Ga₅As₃Se₃ (Pmm2); mTASK; hole mass (harmonic mean over directions): 0.933 m_e
V₅Se₄ (vanadium selenide) (I4/m), (110) slab, 19.5 Å film; DFT (PBEsol); density of states within about 0.2 eV of the Fermi level: 0.840 states/eV per atom
Ni2CuAl (R-3m); MACE-MPA-0 (machine-learned potential); formation energy: -0.08 eV per atom; vs lab value: Ni2CuAl (alloy, Pm-3m): formation enthalpy = -155.6 kJ/mol (high-temperature direct reaction calorimetry)
sudovikovite (PtSe₂), point defect Ti(Pt), 1 in 9; r²SCAN+D3(BJ); substitution energy: -1.87 eV
WPdNi6 (P4/mmm), Pt substituting for Pd, 1 in 4; MACE-MPA-0 (machine-learned potential); substitution energy: -0.28 eV
intermetallic MgZr₂ (C2/m), (101̄1) slab, 8.2 Å film; DFT (PBEsol); work function: 4.01 eV
Y₂CrAgC (yttrium chromium silver carbide) (P4/mmm), point defect Zn(Ag), 1 in 6; DFT (r2SCAN); density of states within about 0.4 eV of the Fermi level: 0.398 states/eV per atom; spin polarisation near the Fermi level: -5.61 %; net spin moment of the cell: 15.32 μB; largest spin moment on one atom: 2.514 μB
tetragonal PbTiO₃ (P4mm), point defect Li(Ti), 1 in 6; DFT (r2SCAN); lattice constant a: 3.804 Å; lattice constant c: 4.589 Å; mean distance from the doped site to its 5 nearest neighbours: 2.162 Å; change in volume per atom: 0.208 %
CaLaCo₄P₄ (calcium lanthanum cobalt phosphide) (P4/mmm), neutral point defect La(Co), 40-atom cell, from the pure elements; DFT (r2SCAN); formation energy: 3.81 eV
Ta₂NbMo₂S₁₀ (tantalum niobium molybdenum sulfide) (Cm), freestanding sheet, 1 layer; r²SCAN+D3(BJ); formation energy: -1.11 eV per atom
intermetallic TiTa₂W₅ (I4/mmm); BEEF-vdW; density of states within about 0.4 eV of the Fermi level: 0.884 states/eV per atom
MgCd2Te3 (Cmc21), (110) surface, 9.0 Å film; hybrid DFT (HSE06); surface energy: 0.24 J/m²
ordered In₀.₅GaAl₀.₅S₃ (C2/c), neutral point defect Inᵢ, 40-atom cell; DFT (PBEsol); calculated widest gap near the Fermi level: 0.623 eV; calculated gap between filled and empty levels: 0.000 eV
gamma-Ni₂SiO₄, point defect F(O), 1 in 16; HISS; calculated gap between filled and empty levels: 2.585 eV; net spin moment of the cell: 15 μB; largest spin moment on one atom: 1.777 μB
Ta₅GaSi₂ (tantalum gallium silicide) (I4/mcm), neutral point defect V(Ta) (4-fold site), 32-atom cell, from the pure elements; hybrid DFT (HSE06) (remark: doubtful: it includes the strain energy of another functional's geometry); formation energy: 4.13 eV
Sc6RuTe2 (P31m), Mo substituting for Sc (11-fold site), 1 in 18; hybrid DFT (HSE06) (remark: doubtful: the cells may differ in a second way, such as a distortion that only some of them made, so their differences needn't come from the stated change); substitution energy: 1.99 eV